{"compound": "NaMnZrO4", "space_group": "Imma", "method": "PBE+U", "cell volume per atom [Å3/atom]": 13.3}
{"compound": "CdIn2S4", "space_group": "Ama2", "method": "PET-OMat-S (machine-learned potential)", "cell volume per atom [Å3/atom]": 27.2, "experiment": "CdIn2S4 (Fd-3m): volume = 22.48 Å³/atom (diffraction)"}
{"compound": "Au3AgSn4", "space_group": "R3", "system": "+0.5% biaxial strain in the (0001) plane", "method": "PET-OMAD-S (machine-learned potential)", "cell volume per atom [Å3/atom]": 21.2}
{"compound": "Hf3TiCN3", "space_group": "P4mm", "method": "r2SCAN", "cell volume per atom [Å3/atom]": 11.3}
{"compound": "NiIn2", "space_group": "Fm-3m", "method": "PET-OMat-S (machine-learned potential)", "cell volume per atom [Å3/atom]": 20.2}
{"compound": "InAl2Sb3", "space_group": "I-4m2", "method": "PBE", "cell volume per atom [Å3/atom]": 32.3}
{"compound": "Na4VO4", "space_group": "I-4", "method": "PBEsol", "cell volume per atom [Å3/atom]": 17.7}
{"compound": "Heusler Ni2CuSn", "method": "MACE-MPA-0 (machine-learned potential)", "cell volume per atom [Å3/atom]": 13.3, "experiment": "volume = 13.05 Å³/atom (diffraction)"}
{"compound": "SiGe7", "space_group": "Pmm2", "method": "PBE", "cell volume per atom [Å3/atom]": 23.5}
{"compound": "Ag3HBr2", "space_group": "P-3m1", "method": "SevenNet-0 (machine-learned potential)", "cell volume per atom [Å3/atom]": 20.1}
{"compound": "Sn3Si", "space_group": "P-4m2", "method": "PBE", "cell volume per atom [Å3/atom]": 32.2}
{"compound": "NbWSi4", "space_group": "Amm2", "method": "PBE", "cell volume per atom [Å3/atom]": 14.5}
{"compound": "Y3Sc2GaN6", "space_group": "P3m1", "system": "under biaxial strain of -1.6% in the (11-20) plane", "method": "PBEsol", "cell volume per atom [Å3/atom]": 12.2}
{"compound": "BaN2", "space_group": "I4/mmm", "method": "PBEsol+D3(BJ)", "cell volume per atom [Å3/atom]": 17.5, "experiment": "BaN2 (C2/c): volume = 18.37 Å³/atom (295 K, diffraction)"}
{"compound": "NiSi", "space_group": "Pmmn", "method": "PBE", "cell volume per atom [Å3/atom]": 11.7, "experiment": "NiSi (Pnma): volume = 12.15 Å³/atom (diffraction)"}
{"compound": "CsVBr3", "space_group": "P63/mmc", "system": "-3% biaxial strain in the (0001) plane", "method": "PET-OMat-S+D3(BJ) (machine-learned potential)", "cell volume per atom [Å3/atom]": 30.0, "experiment": "unstrained CsVBr3 (P63/mmc): volume = 31.36 Å³/atom (diffraction)"}